Calculated properties

MACE-MPA-0 (machine-learned potential) predicts that In2AlN3 in P3m1 has a cell volume per atom of 14.2 Å3/atom. PET-OMat-S (machine-learned potential) gives NaMgAs in P4/nmm a cell volume per atom of 23.4 Å3/atom. In experiments on it, the volume is 23.18 Å³/atom (diffraction). PBE predicts that hcp Re in P63/mmc has a cell volume per atom of 14.9 Å3/atom. In the lab, it shows a volume of 14.71 Å³/atom (diffraction). r2SCAN predicts that hexagonal PtSn has a cell volume per atom of 20.3 Å3/atom. Experimentally, PtSn (P63/mmc) has a volume of 19.81 Å³/atom (diffraction). PBE gives MgBe7 in P-6m2 a cell volume per atom of 9.6 Å3/atom. PBEsol predicts that CaCuP in P63/mmc has a cell volume per atom of 17.8 Å3/atom. PET-OMat-S (machine-learned potential) predicts that ZrO2 in P42/nmc (+3% [110] uniaxial strain) has a cell volume per atom of 11.8 Å3/atom. Measurements on unstrained ZrO2 (P42/nmc) find a volume of 11.16 Å³/atom (diffraction). PET-MAD-S 1.6 (machine-learned potential) gives CuAu-ordered Ga0.5Al0.5N (-0.5% biaxial strain parallel to (001)) a cell volume per atom of 10.9 Å3/atom. SCC-DFTB (tight binding) predicts that Ag (-3% biaxial strain parallel to (001)) has a cell volume per atom of 19.1 Å3/atom. Experimentally, unstrained Ag (Fm-3m) has a volume of 17.06 Å³/atom (diffraction). PBE predicts that B2 MgLa in Pm-3m (+1% uniaxial strain along [001]) has a cell volume per atom of 31.3 Å3/atom. Measurements on unstrained MgLa (Pm-3m) find a volume of 31.29 Å³/atom (diffraction). PBEsol predicts that LiBC in P63/mmc has a cell volume per atom of 7.5 Å3/atom. PBEsol gives CoNiSi2 in P4/mmm a cell volume per atom of 10.6 Å3/atom. revPBE+D3(BJ) predicts that ordered In0.5Al0.5N in R3m (+1.6% biaxial strain parallel to (0001)) has a cell volume per atom of 13.1 Å3/atom. LDA predicts that half-Heusler LuNiSb in F-43m has a cell volume per atom of 18.9 Å3/atom. As measured, it has a volume of 20.04 Å³/atom (diffraction). PET-OMat-S (machine-learned potential) gives Pd (+2.4% [001] uniaxial strain) a cell volume per atom of 15.4 Å3/atom. As measured, unstrained Pd (Fm-3m) has a volume of 14.75 Å³/atom (diffraction). r2SCAN predicts that Cd2ZnSeTe2 in I-4m2 has a cell volume per atom of 30.9 Å3/atom. PBEsol+D3(BJ) predicts that B1 BaS (at a pressure of 6 GPa) has a cell volume per atom of 28.1 Å3/atom. In the lab, BaS (Fm-3m) at ambient pressure shows a volume of 32.58 Å³/atom (diffraction). r2SCAN gives HfTaNbN3 in I4mm a cell volume per atom of 11.1 Å3/atom. PBEsol gives cubic LuH2 a cell volume per atom of 10.2 Å3/atom. Experiment gives it a volume of 10.62 Å³/atom (diffraction). PBE predicts that ordered Hf0.75Ti0.25N in Pm-3m has a cell volume per atom of 11.2 Å3/atom. PBEsol predicts that TiAl in P-3m1 has a cell volume per atom of 16.4 Å3/atom. PET-OMAD-S (machine-learned potential) gives TaNb2B6 in R-3m a cell volume per atom of 9.1 Å3/atom. PET-MAD-S 1.6 (machine-learned potential) predicts that B2NP in P-4m2 (+4.5% [001] uniaxial strain) has a cell volume per atom of 9.0 Å3/atom. MEAM (force field) gives fcc Ca in Fm-3m (at a pressure of 0.5 GPa) a cell volume per atom of 42.3 Å3/atom. As measured, Ca (Fm-3m) at ambient pressure has a volume of 43.34 Å³/atom (diffraction). PBEsol gives zircon-type ZrSiO4 (at a pressure of 5 GPa) a cell volume per atom of 10.7 Å3/atom. In experiments on ZrSiO4 (I41/amd) at ambient pressure, the volume is 10.94 Å³/atom (diffraction). RPBE predicts that TiWN in P3m1 has a cell volume per atom of 12.5 Å3/atom. MACE-MPA-0 (machine-learned potential) gives LuPdGe in P63mc a cell volume per atom of 19.2 Å3/atom. LDA gives HfAu2Al in Fm-3m a cell volume per atom of 17.1 Å3/atom. r2SCAN predicts that shandite-type Ni3Sn2S2 in R-3m has a cell volume per atom of 16.3 Å3/atom. In the lab, Ni3Sn2S2 (R-3m) shows a volume of 16.19 Å³/atom (diffraction). WC predicts that NaNCO in R3m (-1.2% biaxial strain parallel to (0001)) has a cell volume per atom of 14.1 Å3/atom. Measurements on unstrained NaNCO (R3m) find a volume of 13.93 Å³/atom (diffraction). r2SCAN gives ScInN2 in R-3m a cell volume per atom of 12.1 Å3/atom. PBE predicts that W3Ag in Cmmm has a cell volume per atom of 16.5 Å3/atom.